Computed values

At the PBE+D3(BJ) level, MoVS2Se2 (space group No. 156) (-1.2% biaxial strain in the (0001) plane) shows a lattice constant a of 3.175 Å, a lattice parameter c of 12.21 Å, a theoretical density of 5.750 g/cm³, an average nearest-neighbour interatomic distance of 2.405 Å, a shortest Mo–X distance (X in the first shell) of 2.393 Å and a largest Mo–ligand distance in the first coordination shell of 2.518 Å. In experiments on CeO (Fm-3m) at ambient pressure, the density is 7.9 g/cm³. According to DFT (PBEsol), CeO (space group No. 160) (at 3 GPa) (remark: not the ground state) has a lattice constant a of 3.786 Å, a lattice parameter c of 18.46 Å, a theoretical density of 6.789 g/cm³, an average nearest-neighbour interatomic distance of 2.283 Å, a shortest Ce–X distance (X in the first shell) of 2.229 Å and a largest Ce–ligand distance in the first coordination shell of 2.502 Å. At the DFT (PBEsol) level, Ru2GaP (space group No. 4) (-2% uniaxial strain along [001]) shows a lattice constant a of 4.757 Å, a lattice parameter b of 4.792 Å, a lattice parameter c of 4.708 Å, a theoretical density of 9.395 g/cm³, an average nearest-neighbour interatomic distance of 2.335 Å and a shortest Ru–X distance (X in the first shell) of 2.292 Å. According to DFT (PBEsol), WMo2 (space group Fmmm) has a lattice constant a of 3.139 Å, a lattice parameter b of 4.439 Å, a lattice parameter c of 13.34 Å, a theoretical density of 13.43 g/cm³ and an average nearest-neighbour interatomic distance of 2.715 Å. At the DFT (PBEsol) level, Mg2Co3Ni3C2 (space group No. 115) shows a lattice constant a of 3.742 Å, a lattice parameter c of 7.514 Å, a theoretical density of 6.715 g/cm³ and an average nearest-neighbour interatomic distance of 2.025 Å. At the DFT (PBE) level, ScIn2AlN4 (space group No. 99) (+1.6% uniaxial strain along [110]) shows a lattice constant a of 3.236 Å, a lattice parameter c of 9.007 Å, a theoretical density of 6.299 g/cm³, an average nearest-neighbour interatomic distance of 2.122 Å, a shortest Sc–X distance (X in the first shell) of 2.058 Å and a largest Sc–ligand distance in the first coordination shell of 2.389 Å. At the DFT (PBEsol) level, MgCdSn2O6 (space group No. 146) (-2% biaxial strain in the (0001) plane) shows a lattice constant a of 5.290 Å, a lattice parameter c of 14.70 Å, a theoretical density of 6.576 g/cm³, an average nearest-neighbour interatomic distance of 2.053 Å, a shortest Mg–X distance (X in the first shell) of 2.060 Å and a largest Mg–ligand distance in the first coordination shell of 2.179 Å. At the DFT (PBE) level, SrHg2Si2 (space group No. 44) (+2.4% biaxial strain in the (001) plane) shows a lattice constant a of 4.159 Å, a lattice parameter b of 5.356 Å, a lattice parameter c of 11.09 Å, a theoretical density of 7.329 g/cm³, an average nearest-neighbour interatomic distance of 2.724 Å and a shortest Si–X distance (X in the first shell) of 2.466 Å. At the DFT (PBEsol) level, AgCrF3 (space group No. 140) (no spin) shows a lattice constant a of 5.528 Å, a lattice parameter c of 7.818 Å, a theoretical density of 6.029 g/cm³ and an average nearest-neighbour interatomic distance of 2.091 Å. According to r2SCAN meta-GGA, Tl2Ga2SeTe3 (space group Pmm2) (at 4.5 GPa) has a lattice constant a of 3.908 Å, a lattice parameter b of 6.100 Å, a lattice parameter c of 8.738 Å, a theoretical density of 8.051 g/cm³, an average nearest-neighbour interatomic distance of 2.784 Å and an average of the 6 shortest interatomic distances from the Tl site of 3.179 Å. At the r2SCAN meta-GGA level, PbBiGaTe4 (space group No. 119) shows a lattice constant a of 6.271 Å, a lattice parameter c of 12.31 Å, a theoretical density of 6.837 g/cm³ and an average nearest-neighbour interatomic distance of 2.914 Å. According to DFT (PBEsol), GaY2BN4 (space group No. 6) has a lattice constant a of 4.881 Å, a lattice parameter b of 3.282 Å, a lattice parameter c of 5.853 Å, a theoretical density of 5.572 g/cm³, an average nearest-neighbour interatomic distance of 1.816 Å and a conventional unit-cell parameter β of 92.41 °. Measurements on FeSe (Cmme) find a = 5.309, b = 5.331, c = 5.487 Å (50 K, neutron powder diffraction, on the paper's own axes). Measurements on unstrained FeSe (P4/nmm) find a density of 6.7 g/cm³ (300 K). At the rVV10 level, orthorhombic FeSe (space group No. 67) (-0.75% biaxial strain in the (001) plane) shows a lattice constant a of 5.178 Å, a lattice parameter b of 5.251 Å, a lattice parameter c of 5.655 Å, a theoretical density of 5.824 g/cm³, an average nearest-neighbour interatomic distance of 2.374 Å and a shortest Fe–X distance (X in the first shell) of 2.374 Å. According to PBE+D3(BJ), MoVS2Te2 (space group No. 156) (-1.5% uniaxial strain along [1-100]) has a lattice constant a of 3.295 Å, a lattice parameter c of 12.78 Å, a theoretical density of 6.383 g/cm³, an average nearest-neighbour interatomic distance of 2.473 Å, a shortest S–X distance (X in the first shell) of 2.321 Å and a largest S–ligand distance in the first coordination shell of 2.417 Å. At the DFT-LDA level, Cs2In2Br3F3 (space group No. 160) shows a lattice constant a of 7.211 Å, a lattice parameter c of 17.25 Å, a theoretical density of 5.080 g/cm³, an average nearest-neighbour interatomic distance of 2.524 Å, a shortest In–X distance (X in the first shell) of 2.076 Å and a largest In–ligand distance in the first coordination shell of 2.560 Å. According to DFT (PBE), Tl3ClBr2 (space group P-6m2) has a lattice constant a of 4.586 Å, a lattice parameter c of 12.28 Å, a theoretical density of 6.003 g/cm³, an average nearest-neighbour interatomic distance of 3.329 Å, a shortest Cl–X distance (X in the first shell) of 3.282 Å and a largest Cl–ligand distance in the first coordination shell of 3.282 Å.